Benchmark for B1 ThSe

Bulk modulus. Calculations give 114 GPa with PBEsol, 107 GPa with r2SCAN and 111 GPa with r2SCAN+rVV10. In the lab it is 125 GPa (high-pressure X-ray diffraction).

Density. Calculations give 10.2 g/cm³ with PBEsol, 9.95 g/cm³ with r2SCAN+rVV10, 9.84 g/cm³ with PBE and 9.84 g/cm³ with r2SCAN. Measurements give 10.2 g/cm³ (NaCl type, X-ray density, X-ray diffraction).

Volume. Calculations give 25.31 Å³/atom with PBEsol, 26.23 Å³/atom with PBE, 25.96 Å³/atom with r2SCAN+rVV10 and 26.24 Å³/atom with r2SCAN. Experiment gives 25.19 Å³/atom (diffraction) and 25.35 Å³/atom (diffraction).